Calculated properties

Within DFT (PBE), MnNiP (manganese nickel phosphide) (Pnma) is found to have a net magnetic moment of 0.73 μB per atom.
In the lab, Co (Fm-3m) shows a saturation moment per atom of 1.7 μB (fcc, bulk phase value). face-centered cubic Co was studied in DFT (PBEsol), where its net magnetic moment equals 1.63 μB per atom.
Within WC, a (001) surface slab of Fe (≈13-Å-thick layer) is found to have a net magnetic moment of 2.44 μB per atom.
Mn9AgIr2N3 (manganese silver iridium nitride) (P-3m1) was studied in DFT (PBEsol), where its net magnetic moment equals 1.81 μB per atom.
The (110) surface plane of V-Mn-Co compound V2MnCo (P4/mmm) (film thickness 4.0 Å) was studied in DFT (PBEsol), where its net magnetic moment equals 0.00 μB per atom.
Within DFT (PBEsol), the (001) surface of GdN (Fm-3m) (9.8 Å film) is found to have a net magnetic moment of 3.50 μB per atom.
TiVO4 (titanium vanadium oxide) (P2_1) was studied in DFT (PBE), where its net magnetic moment equals 0.16 μB per atom.
Within vdW-DF-cx, an ultrathin sheet of VSnS4 (vanadium tin sulfide) (P2/m) (1L nanosheet) is found to have a net magnetic moment of 0.11 μB per atom.
Within HSE06 hybrid DFT, a (11-20) surface slab of NaCrSe2 (sodium chromium selenide) (approximately 8 Å thick, indexed in the ordered unit cell, with Hg on the outermost Na sites) is found to have a net magnetic moment of 0.62 μB per atom.
Within PW91, Fe2PtPd (Pmmm) is found to have a net magnetic moment of 1.61 μB per atom.
An ultrathin sheet of rhombohedral Br3Cr (1L nanosheet) was studied in rev-vdW-DF2, where its net magnetic moment equals 0.75 μB per atom.
the V-Ag compound VAg3 (Pm-3m) was studied in DFT-LDA, where its net magnetic moment equals 0.86 μB per atom.
The (110) surface plane of Fe-Pt-Ni compound FePtNi2 (Pmmm) (film thickness 8.4 Å) was studied in r2SCAN meta-GGA, where its net magnetic moment equals 1.24 μB per atom.
Within rev-vdW-DF2, HfNbTi2O8 (P422) (remark: doubtful: a missing or small moment may come from starting with too little spin, or none) is found to have a net magnetic moment of 0.03 μB per atom.
the Pd-Co-Ni compound PdCoNi (P3m1) was studied in LAK, where its net magnetic moment equals 1.00 μB per atom.
Within WC, a (010) surface slab of Ni-Cu compound NiCu2 (about 11 Å thick, with silver in place of the outermost copper) (remark: doubtful) is found to have a net magnetic moment of 0.05 μB per atom.
Experimentally, CoFe (Pm-3m) has a saturation moment per atom of 2.4 μB (nearly complete atomic order). B2 CoFe (Pm-3m) was studied in DFT (PBE), where its net magnetic moment equals 2.27 μB per atom.
Within r2SCAN meta-GGA, an ultrathin sheet of VSe2 (vanadium selenide) (P-3m1) (4L) (remark: not the ground state) is found to have a net magnetic moment of 0.34 μB per atom.
the Co-Ni-Al compound CoNiAl2 (P4/mmm) was studied in PW91, where its net magnetic moment equals 0.13 μB per atom.
the Co-Ni compound CoNi6 (C2/m) was studied in r2SCAN meta-GGA, where its net magnetic moment equals 0.86 μB per atom.
The (110) surface of Cr3Te4 (C2/m) (11.2 Å film) was studied in DFT (PBE), where its net magnetic moment equals 1.43 μB per atom.
As measured, Li2CuO2 (Immm) has a saturation moment per atom of 0.198 μB (single crystal, in a saturating field, 1.45 K, pulsed-field magnetization to 60 T). Li2CuO2 (lithium copper oxide) (Immm) was studied in DFT (PBE) (remark: doubtful), where its net magnetic moment equals 0.20 μB per atom.
The (311) surface plane of Co-Cu compound CoCu2 (Fm-3m) (film thickness 4.9 Å) was studied in DFT (PBEsol), where its net magnetic moment equals 0.60 μB per atom.
Within DFT-LDA, the (11-20) surface of NiAs-type CrSb (P63/mmc) (4.0 Å film) is found to have a net magnetic moment of 1.50 μB per atom.
NiO3P (C2/m) was studied in HSEsol (remark: not the ground state), where its net magnetic moment equals 0.40 μB per atom.
CuO4Se (Cmcm) was studied in PBE+U, where its net magnetic moment equals 0.17 μB per atom.
a (100)-oriented PrSbTe surface (P4/nmm) (film thickness 4.4 Å) was studied in DFT (PBE), where its net magnetic moment equals 0.67 μB per atom.
a (100)-oriented CCrS surface (Pmn2_1) (film thickness 5.8 Å) was studied in HSEsol (remark: doubtful: the cells may differ in a second way, such as a distortion that only some of them made, so their differences needn't come from the stated change), where its net magnetic moment equals 0.33 μB per atom.
The (010) surface plane of TaTiO4 (tantalum titanium oxide) (Cmmm) (film thickness 6.8 Å) was studied in DFT (PBE), where its net magnetic moment equals 0.16 μB per atom.
Within DFT (PBE), the (100) surface plane of Mn-Fe-Co compound MnFeCo (Fmm2) (film thickness 6.8 Å) is found to have a net magnetic moment of 2.44 μB per atom.
Within DFT-LDA, the (010) surface plane of Co-Fe compound CoFe2 (Cmmm) (film thickness 5.9 Å) is found to have a net magnetic moment of 2.29 μB per atom.
Within DFT (PBEsol), the (11-20) surface plane of TiAlO3 (titanium aluminum oxide) (R3c) (film thickness 9.9 Å) is found to have a net magnetic moment of 0.20 μB per atom.